DFT results

MgGaInO4 (R3m, #160) | HSE06@PBE | calculated maximum bandgap in the neighbourhood of the Fermi energy 3.666 eV | calculated energy gap between occupied and unoccupied states 3.666 eV
CaCl2-type titanium dioxide, H_O, 12.5% H-doped, under -1.5% (100) epitaxial strain | PBE+U | calculated maximum bandgap in the neighbourhood of the Fermi energy 1.315 eV | calculated energy gap between occupied and unoccupied states 0.647 eV; vs lab value: undoped TiO2 (tetragonal): band gap = 3.1 eV
Zn6S3SeTe2 (Pmm2, #25), neutral H_i, 24 atoms per supercell | HSE06 | calculated maximum bandgap in the neighbourhood of the Fermi energy 1.071 eV | calculated energy gap between occupied and unoccupied states 0.000 eV
SrMgSeTe (R3m), neutral Te vacancy, 28-atom cell | HSE06@PBE | calculated maximum bandgap in the neighbourhood of the Fermi energy 2.175 eV | calculated energy gap between occupied and unoccupied states 2.175 eV
CuRb5Se3 (P31m, #157) | r2SCAN | calculated maximum bandgap in the neighbourhood of the Fermi energy 0.649 eV | calculated energy gap between occupied and unoccupied states 0.649 eV
ST12 germanium | PBEsol | calculated maximum bandgap in the neighbourhood of the Fermi energy 0.271 eV | calculated energy gap between occupied and unoccupied states 0.271 eV
Zn4GeSiO8 (P3m1), N substituting for O (site 3 of 4), 1 in 16 | PBEsol+U | calculated maximum bandgap in the neighbourhood of the Fermi energy 1.795 eV | calculated energy gap between occupied and unoccupied states 0.000 eV
ordered Ge0.1Si0.9 (Cm, #8), In_Si (site 1 of 9), 1 of 27 replaced | LDA (remark: doubtful: the k-points may have missed a band edge, or a crossing of bands) | calculated maximum bandgap in the neighbourhood of the Fermi energy 0.487 eV
beta-AlGaO3 | LDA | calculated maximum bandgap in the neighbourhood of the Fermi energy 3.156 eV | calculated energy gap between occupied and unoccupied states 3.156 eV; vs lab value: AlGaO3 (alloy, R-3c): band gap = 6.45 eV (film, XPS energy-loss onset)
ZrO2 (P42/nmc), La substituting for Zr, 1 in 8 | AM05 | calculated maximum bandgap in the neighbourhood of the Fermi energy 4.056 eV | calculated energy gap between occupied and unoccupied states 0.000 eV; vs lab value: undoped ZrO2 (tetragonal, P42/nmc): band gap = 5.8 eV
ordered PbTe0.5S0.5 (R-3m, #166), Se_S, -1.5% equibiaxial strain in (0001) ∥ cubic {111}, replacing 1 in every 7 | HSE06 | calculated maximum bandgap in the neighbourhood of the Fermi energy 0.953 eV | calculated energy gap between occupied and unoccupied states 0.953 eV
BiSbSTe2, P_Te (next to 2 Bi and 1 Sb) in a sheet, dopant: P, 25% | PBEsol | calculated maximum bandgap in the neighbourhood of the Fermi energy 0.817 eV | calculated energy gap between occupied and unoccupied states 0.000 eV
2H-molybdenum disulfide | HSEsol (remark: doubtful: the step to a band edge, which was taken from another method's bands, may not hold here) | calculated maximum bandgap in the neighbourhood of the Fermi energy 1.310 eV | calculated energy gap between occupied and unoccupied states 1.310 eV
magnesium scandium sulfide (I41/amd, #141), Pb_Sc, 1 of 8 replaced | PBEsol | calculated maximum bandgap in the neighbourhood of the Fermi energy 0.642 eV | calculated energy gap between occupied and unoccupied states 0.000 eV; vs lab value: undoped MgSc2S4 (Fd-3m): band gap = 3.0 eV (powder, 300 K, optical)
SnSi5C6 (P3m1, #156), neutral V_Si (site 5 of 5), 36 atoms per supercell | PBEsol (remark: doubtful: the moment doesn't fit the electron count, so bands are partly filled on this k-mesh) | calculated maximum bandgap in the neighbourhood of the Fermi energy 0.562 eV | calculated energy gap between occupied and unoccupied states 0.000 eV
Mg2GeHfO6 (R3, #146), neutral V_Ge, 40 atoms per supercell | HSEsol | calculated maximum bandgap in the neighbourhood of the Fermi energy 3.397 eV | calculated energy gap between occupied and unoccupied states 0.000 eV | net μ_spin per cell 4 μB | largest on-site spin moment 0.675 μB